Calculated properties

| compound | space group | system | theory | result | measured |
|---|---|---|---|---|---|
| KI | Fm-3m | - | DFT-PBEsol | unit cell dimension a 6.983 Å; ρ 3.238 g/cc; mean NN distance 3.492 Å; avg. distance from K to its 6 NNs 3.492 Å | a = 7.05 Å (298 K), density = 3.1279 g/cm³ (NaCl structure, 295 K) |
| Al2 C1 N1 Ti4 | P-3m1, No. 164 | - | DFT-r2SCAN | unit cell dimension a 3.019 Å; lattice constant c 13.64 Å; ρ 4.188 g/cc; mean NN distance 2.276 Å | Ti2AlC0.5N0.5 (alloy, 211 MAX phase, P63/mmc): density = 4.2 g/cm³ |
| Mo1 Ta1 W1 | I4mm, No. 107 | - | DFT-PBEsol | unit cell dimension a 3.177 Å; lattice constant c 9.578 Å; ρ 15.83 g/cc; mean NN distance 2.733 Å | - |
| rock-salt CaSe | Fm-3m, No. 225 | - | DFT-PBEsol | unit cell dimension a 5.876 Å; ρ 3.897 g/cc; mean NN distance 2.938 Å; avg. distance from Se to its 6 NNs 2.938 Å | a = 5.912 Å (NaCl type), density = 3.8 g/cm³ |
| Al1 Ga2 N3 | P3m1, No. 156 | - | DFT-PBEsol | unit cell dimension a 3.152 Å; lattice constant c 7.719 Å; ρ 5.212 g/cc; mean NN distance 1.918 Å | - |
| Al4 As1 P3 | R3m, No. 160 | - | DFT-PBEsol | unit cell dimension a 3.905 Å; lattice constant c 38.27 Å; ρ 2.718 g/cc; mean NN distance 2.378 Å | - |
| Be1 S2 Zn1 | R3m, No. 160 | +1.5% uniaxial strain parallel to [0001] | DFT-PBEsol | unit cell dimension a 3.595 Å; lattice constant c 18.03 Å; ρ 3.418 g/cc; mean NN distance 2.162 Å; min. Be–1NN distance 2.096 Å; longest Be bond length in the first coordination shell 2.178 Å | - |
| Si2 Ta1 Zr1 | R-3m, No. 166 | - | DFT-PBEsol | unit cell dimension a 3.686 Å; lattice constant c 18.10 Å; ρ 7.683 g/cc; mean NN distance 2.586 Å | - |
| C2 Si1 Zr1 | P3m1, No. 156 | -1.2% uniaxial strain parallel to [11-20] | DFT-r2SCAN | unit cell dimension a 3.374 Å; lattice constant c 5.433 Å; ρ 4.475 g/cc; mean NN distance 1.950 Å; min. Si–1NN distance 1.853 Å; longest Si bond length in the first coordination shell 2.023 Å | - |
| beta-LiAl | Fd-3m | - | DFT-PBEsol | unit cell dimension a 6.320 Å; ρ 1.785 g/cc; mean NN distance 2.736 Å; min. Li–1NN distance 2.736 Å; longest Li bond length in the first coordination shell 2.736 Å | a = 6.367 Å (NaTl type, 300 K), density = 1.725 g/cm³ (δ, cubic) |
| As1 In1 | - | - | DFT-PBEsol | unit cell dimension a 6.090 Å; ρ 5.579 g/cc; mean NN distance 2.637 Å; avg. distance from As to its 4 NNs 2.637 Å | a = 6.06 Å (cubic), density = 5.667 g/cm³ (cubic, 300 K) |
| hexagonal ReB2 | P63/mmc | - | DFT-PBEsol | unit cell dimension a 2.892 Å; lattice constant c 7.449 Å; ρ 12.79 g/cc; mean NN distance 1.952 Å; min. Re–1NN distance 2.222 Å; longest Re bond length in the first coordination shell 2.246 Å | a = 2.899, c = 7.475 Å (powder, 300 K, X-ray diffraction), density = 12.7 g/cm³ |
| perovskite CsCdF3 | - | - | DFT-PBEsol | unit cell dimension a 4.471 Å; ρ 5.617 g/cc; mean NN distance 2.421 Å | a = 4.47 Å, density = 5.639 g/cm³ (perovskite (cubic), 298 K, X-ray) |
| cubic double perovskite Ba2ZnWO6 | - | - | DFT-PBEsol | unit cell dimension a 8.089 Å; ρ 7.778 g/cc; mean NN distance 2.135 Å | a = 8.118 Å (diffraction) |
| CuAu-ordered InGaP2 | P-4m2 | +3% biaxial strain in the (001) plane | DFT-PBEsol | unit cell dimension a 4.105 Å; lattice constant c 5.509 Å; ρ 4.409 g/cc; mean NN distance 2.442 Å; min. Ga–1NN distance 2.409 Å; longest Ga bond length in the first coordination shell 2.409 Å | - |
| hcp Cd | - | - | DFT-PBEsol | unit cell dimension a 2.965 Å; lattice constant c 5.486 Å; ρ 8.936 g/cc; mean NN distance 2.965 Å | a = 2.98, c = 5.62 Å (hexagonal), density = 8.64 g/cm³ (distorted hcp) |
| As1 Nb1 | I41md, No. 109 | under 5 GPa | DFT-PBEsol | unit cell dimension a 3.415 Å; lattice constant c 11.46 Å; ρ 8.344 g/cc; mean NN distance 2.581 Å; min. As–1NN distance 2.581 Å; longest As bond length in the first coordination shell 2.587 Å | As1 Nb1 (As1 Nb1 type, I41md) at ambient pressure: a = 3.452, c = 11.68 Å; As1 Nb1 (tetragonal, I41md) at ambient pressure: density = 7.93 g/cm³ |
| wurtzite InN | P63mc | - | DFT-PBEsol | unit cell dimension a 3.541 Å; lattice constant c 5.721 Å; ρ 6.889 g/cc; mean NN distance 2.159 Å; min. In–1NN distance 2.159 Å; longest In bond length in the first coordination shell 2.167 Å | a = 3.545, c = 5.703 Å (wurtzite), density = 6810 kg/m³ (wurtzite, 300 K) |
| AlB2-type NbB2 | - | under 4 GPa | DFT-PBEsol | unit cell dimension a 3.084 Å; lattice constant c 3.271 Å; ρ 7.058 g/cc; mean NN distance 1.993 Å; min. B–1NN distance 1.781 Å; longest B bond length in the first coordination shell 1.781 Å | NbB2 (AlB2 type, P6/mmm) at ambient pressure: a = 3.086, c = 3.318 Å; NbB2 (hexagonal, P6/mmm) at ambient pressure: density = 6.98 g/cm³ |
| Al1 N1 | - | +3% uniaxial strain parallel to [11-20] | DFT-PBEsol | unit cell dimension a 3.117 Å; lattice constant c 4.955 Å; ρ 3.204 g/cc; mean NN distance 1.896 Å; min. N–1NN distance 1.896 Å; longest N bond length in the first coordination shell 1.909 Å | unstrained Al1 N1 (P63mc): a = 3.112, c = 4.98 Å; unstrained Al1 N1 (wurtzite, P63mc): density = 3.26 g/cm³ (300 K) |
| Rb2PtC2 | P-3m1 | +3% biaxial strain in the (0001) plane | DFT-PBEsol | unit cell dimension a 5.511 Å; lattice constant c 5.181 Å; ρ 4.753 g/cc; mean NN distance 2.193 Å; min. Pt–1NN distance 1.951 Å; longest Pt bond length in the first coordination shell 1.951 Å | unstrained Rb2PtC2 (P-3m1): a = 5.369, c = 5.224 Å (diffraction) |
| Au1 Li1 Sn1 | P63/mmc, No. 194 | - | DFT-r2SCAN | unit cell dimension a 4.686 Å; lattice constant c 6.105 Å; ρ 9.227 g/cc; mean NN distance 2.821 Å | a = 4.671, c = 6.037 Å (diffraction) |
| half-Heusler TiCoSb | - | - | DFT-PBEsol | unit cell dimension a 5.817 Å; ρ 7.711 g/cc; mean NN distance 2.519 Å; min. Co–1NN distance 2.519 Å; longest Co bond length in the first coordination shell 2.519 Å | a = 5.883 Å (C1b half-Heusler, X-ray powder diffraction) |
| Al1 N2 Sc1 | P-4m2, No. 115 | - | DFT-PBEsol | unit cell dimension a 3.254 Å; lattice constant c 4.649 Å; ρ 3.372 g/cc; mean NN distance 1.967 Å; min. Al–1NN distance 1.933 Å; longest Al bond length in the first coordination shell 1.933 Å | - |